When the neutral Rb self-interstitial in CsRbPdS2 [Imm2, #44] (35-atom cell) is calculated with HSE06, the computed largest energy gap near the Fermi level is 2.041 eV and the computed gap between the highest occupied and lowest unoccupied levels is 0.000 eV. When ordered Ga0.875Al0.125P0.375As0.625 [Cm, #8] is calculated with DSH, the computed largest energy gap near the Fermi level is 1.949 eV and the computed gap between the highest occupied and lowest unoccupied levels is 1.949 eV. When a Ga dopant on a Zn site (site 2 of 3) in ScZn3AlO6 [R3m, #160] (1 in 12) is calculated with r²SCAN+D3(BJ), the computed largest energy gap near the Fermi level is 2.478 eV and the computed gap between the highest occupied and lowest unoccupied levels is 0.000 eV. When SrPbTi2O6 [C2/m, #12] is calculated with HISS, the computed largest energy gap near the Fermi level is 4.484 eV and the computed gap between the highest occupied and lowest unoccupied levels is 4.484 eV. Experiment gives Pb0.5Sr0.5TiO3 (alloy) an optical gap of 3.55 eV (film). We ran r²SCAN+rVV10 on a neutral Se-on-S antisite (site 1 of 2) in MnGa2S2Se2 [P1, #1] (35-atom cell) and found that its computed largest energy gap near the Fermi level is 1.858 eV and its computed gap between the highest occupied and lowest unoccupied levels is 1.858 eV. When a H dopant on an O site (site 5 of 5) in alpha-nickel molybdate (1 in 16) is calculated with PBEsol (remark: doubtful), the computed largest energy gap near the Fermi level is 0.341 eV. In the lab, undoped NiMoO4 (C2/m) shows a band gap of 2.2 eV. When a Ge dopant on a Si site (site 1 of 2) in coesite (silica) (1 in 8) is calculated with LC-ωPBE, the computed largest energy gap near the Fermi level is 13.01 eV and the computed gap between the highest occupied and lowest unoccupied levels is 13.01 eV. Experimentally, undoped SiO2 (α-quartz, P3121) has a band gap of 8.9 eV. We ran r2SCAN on a neutral O vacancy (site 1 of 5) in Sc2Zn2O5 [R3m] (36-atom cell) and found that its computed largest energy gap near the Fermi level is 1.284 eV and its computed gap between the highest occupied and lowest unoccupied levels is 0.933 eV. When a neutral vacant Mg site (site 2 of 2) in Mg2AlBiO6 [R3, #146] (40-atom cell) is calculated with PBEsol+D3(BJ), the computed largest energy gap near the Fermi level is 1.292 eV and the computed gap between the highest occupied and lowest unoccupied levels is 0.024 eV. We ran PBEsol on Hf substituting for Ta in LiTaCoGa [F-43m] (1 in 8) and found that its computed largest energy gap near the Fermi level is 1.092 eV and its computed gap between the highest occupied and lowest unoccupied levels is 0.000 eV. We ran r2SCAN on a Sb dopant on a Pb site (site 1 of 4) in ordered Pb2SnSe2.5Te0.5 [P3m1, #156] (1 in 12) and found that its computed largest energy gap near the Fermi level is 0.423 eV and its computed gap between the highest occupied and lowest unoccupied levels is 0.000 eV. When Sc6ZnSnN8 [P-42m, #111] is calculated with r2SCAN, the computed largest energy gap near the Fermi level is 1.982 eV and the computed gap between the highest occupied and lowest unoccupied levels is 1.982 eV. We ran DSH on a neutral vacant O site (2-fold site) in MnHfAs2O8 [I-4m2, #119] (36-atom cell) (remark: not the ground state) and found that its computed largest energy gap near the Fermi level is 5.440 eV, its computed gap between the highest occupied and lowest unoccupied levels is 5.440 eV, its total spin moment ms of the cell is 15 Bohr magnetons and its largest atomic spin magnetic moment is 4.552 Bohr magnetons. We ran PBE0 on a Cl dopant on a Br site (next to 2 Mg and 1 Ni) in Mg2NiBr6 [C2/m, #12] (1 in 18) (remark: doubtful) and found that its computed largest energy gap near the Fermi level is 4.343 eV. When lead metastannate [R-3c, #167] is calculated with r2SCAN, the computed largest energy gap near the Fermi level is 2.245 eV and the computed gap between the highest occupied and lowest unoccupied levels is 2.245 eV. When PbSnO3 (Fd-3m) is measured, the band gap is 2.8 eV (powder, UV-vis diffuse reflectance). When ordered ZnS0.75Se0.25 [R3m, #160] is calculated with HSEsol, the computed largest energy gap near the Fermi level is 2.600 eV and the computed gap between the highest occupied and lowest unoccupied levels is 2.600 eV. We ran HSE06+D3(BJ) on an As dopant on a S site (next to 3 Bi) in Bi3SbS3Te3 [Cm, #8] (1 in 9) and found that its computed largest energy gap near the Fermi level is 0.492 eV and its computed gap between the highest occupied and lowest unoccupied levels is 0.000 eV. When a Br dopant on a F site in Rb2ScAgF6 [I4/mmm, #139] (1 in 18) is calculated with HSE06, the computed largest energy gap near the Fermi level is 4.492 eV and the computed gap between the highest occupied and lowest unoccupied levels is 4.492 eV. We ran HISS on TiMnRhSn [F-43m, #216] (remark: doubtful: a missing or small moment may come from starting with too little spin, or none) and found that its computed largest energy gap near the Fermi level is 0.966 eV and its computed gap between the highest occupied and lowest unoccupied levels is 0.966 eV. We ran LDA on a Hg dopant on a Zn site in Cd2ZnS3 [P63mc, #186] (1 in 6) and found that its computed largest energy gap near the Fermi level is 1.236 eV and its computed gap between the highest occupied and lowest unoccupied levels is 1.236 eV. We ran DD-RSH-CAM on a neutral Ag-on-Rb antisite in RbKAgP [Amm2, #38] (32-atom cell) and found that its computed largest energy gap near the Fermi level is 1.928 eV and its computed gap between the highest occupied and lowest unoccupied levels is 1.928 eV. We ran TASK on an As dopant on a S site in CsIrS2 [P63/mmc, #194] (1 in 16) (remark: doubtful: the moment doesn't fit the electron count, so bands are partly filled on this k-mesh) and found that its computed largest energy gap near the Fermi level is 1.257 eV and its computed gap between the highest occupied and lowest unoccupied levels is 0.000 eV. We ran HISS+SOC on ordered Mg0.2Zn0.8Te [I-4m2, #119] and found that its computed largest energy gap near the Fermi level is 2.402 eV and its computed gap between the highest occupied and lowest unoccupied levels is 2.402 eV. When Hg substituting for Ag in AgH3NBr [P21/m] (1 in 8) is calculated with HSE06 (remark: doubtful), the computed largest energy gap near the Fermi level is 1.481 eV.